DFT results

Compound  Symmetry  Case  Method  Result  experimental value
AgKF<sub>4</sub>  I4/mcm  -  r2SCAN meta-GGA  K<sub>0</sub> 29 GPa  -
BeSm<sub>2</sub>CaO<sub>5</sub>  P2<sub>1</sub>2<sub>1</sub>2<sub>1</sub>  -  HSE06 hybrid DFT  mass per unit volume 6.73 g/cm³; E<sub>hull</sub> (compound itself excluded from the hull) 4 meV/atom  -
MoTl<sub>2</sub>KF<sub>6</sub>  Fm-3m  -  r2SCAN+U  volume 18.6 Å^3/atom  volume = 18.09 Å³/atom (diffraction)
ordered Ba<sub>1.5</sub>Ca<sub>1.5</sub>PS<sub>2</sub>  P-62m  -  HSEsol  volume 27.1 Å^3/atom  -
Al<sub>2</sub>KH<sub>7</sub>  P-1  -  r2SCAN meta-GGA  magnetic moment per atom 0.00 μB per atom  -
Ba2SbCl3  Pnma  -  HSEsol  E<sub>form</sub> -2.23 eV per atom  -
Pb<sub>3</sub>GeO<sub>5</sub>  P1  -  r2SCAN+rVV10  magnetic moment per atom 0.00 μB per atom  -
FeRb<sub>2</sub>F<sub>6</sub>  I4/mmm  -  r2SCAN+U fit to orders, Monte Carlo  Curie temperature from energy mapping 3 K  -
Ni<sub>14</sub>Lu<sub>2</sub>As<sub>3</sub>  R3m  -  r2SCAN meta-GGA  mass per unit volume 9.86 g/cm³; E<sub>hull</sub> (compound itself excluded from the hull) 82 meV/atom; cohesive energy 4.66 eV per atom; density of states at the Fermi level 0.68 per eV per atom  -
UNaO<sub>3</sub>  Pnma  -  r2SCAN+U  volume 14.1 Å^3/atom  volume = 14.11 Å³/atom (diffraction)
Bi<sub>2</sub>CdBaLi<sub>2</sub>  Amm2  -  r2SCAN meta-GGA  E<sub>form</sub> -0.69 eV per atom  -
Co<sub>3</sub>CaO<sub>4</sub>  Pnma  -  r2SCAN+U  magnetic moment per atom 0.00 μB per atom  -
NaCs<sub>2</sub>Sb  F-43m  -  r2SCAN meta-GGA  mass per unit volume 4.14 g/cm³; cohesive energy 1.74 eV per atom  -
Re<sub>3</sub>AgSe<sub>5</sub>  P-1  -  r2SCAN+rVV10  E<sub>form</sub> -0.33 eV per atom  -
MgSO<sub>4</sub>  I-42m  -  HSE06 hybrid DFT  magnetic moment per atom 0.00 μB per atom  -
Cu<sub>2</sub>K<sub>2</sub>CsCl<sub>7</sub>  Cmce  -  r2SCAN+rVV10  magnetic moment per atom 0.00 μB per atom  -
Os<sub>5</sub>W<sub>3</sub>V<sub>4</sub>  P4/mmm  -  r2SCAN meta-GGA  magnetic moment per atom 0.00 μB per atom  -
LuSc<sub>3</sub>B<sub>4</sub>O<sub>12</sub>  R32  -  r2SCAN meta-GGA  calculated minimum direct energy gap 5.36 eV  -
Tl₃MnFeS₄  Cmm2  -  r2SCAN meta-GGA  magnetic moment per atom 0.00 μB per atom  -
Rb2TlGaTe4  I-42m  -  HSE06 with spin-orbit coupling  calculated band gap 0.93 eV  -
Pb<sub>2</sub>BaCl<sub>6</sub>  Pnma  -  HSEsol  E<sub>form</sub> -1.75 eV per atom  -
Be4C  I4/mmm  no spin  r2SCAN meta-GGA  mass per unit volume 2.17 g/cm³; cohesive energy 4.50 eV per atom; density of states at the Fermi level 0.19 per eV per atom  -
Fe<sub>4</sub>O<sub>8</sub>H<sub>3</sub>  P1  -  r2SCAN+U  volume 9.9 Å^3/atom  -
Ta<sub>4</sub>Ti<sub>6</sub>N<sub>5</sub>  Amm2  -  a learned potential, which relaxed it where DFT didn't  V (MLIP-relaxed) 12.51 Å^3/atom; ML-potential formation energy at its own relaxed geometry -1.170 eV per atom; energy above the hull after geometry optimization with a machine-learning force field alone 84 meV/atom  -
AcBO<sub>3</sub>  Pnma  -  r2SCAN meta-GGA  mass per unit volume 7.01 g/cm³; E<sub>hull</sub> (compound itself excluded from the hull) -145 meV/atom; cohesive energy 7.01 eV per atom  -
VTiCSe  Pnma  -  DFT (PBE)  mass per unit volume 6.11 g/cm³; E<sub>hull</sub> (compound itself excluded from the hull) 72 meV/atom; cohesive energy 6.11 eV per atom; density of states at the Fermi level 0.41 per eV per atom  -
GdAu2Si2  I4/mmm  -  r2SCAN meta-GGA  G-modulus 52.5 GPa; Young's modulus E 138 GPa  -
BiBa<sub>3</sub>O<sub>3</sub>Br<sub>3</sub>  R3m  -  a learned potential, on a structure that the potential relaxed and DFT didn't  mean atomic volume of the structure optimised with a machine-learned potential and not with DFT 28.01 Å^3/atom; MLFF formation energy E<sub>form</sub> of the MLFF-optimised structure without DFT re-optimisation -2.459 eV per atom; ML-potential decomposition energy (negative if stable, structure relaxed by the potential and not by DFT) 36 meV/atom  -
Rb<sub>2</sub>Te<sub>3</sub>  Cmc2<sub>1</sub>  -  HSE06 hybrid DFT  calculated band gap 1.12 eV  -
ordered Sr<sub>1.5</sub>Ca<sub>1.5</sub>P<sub>2</sub>  R32  -  LAK  E<sub>form</sub> -1.22 eV per atom  -
AlAgBa<sub>2</sub>S<sub>4</sub>  P-1  -  r2SCAN+rVV10  E<sub>form</sub> -1.68 eV per atom  -
Ru<sub>2</sub>CrO<sub>6</sub>  P4<sub>2</sub>/mnm  -  DFT (PBEsol)  magnetic moment per atom 0.00 μB per atom  -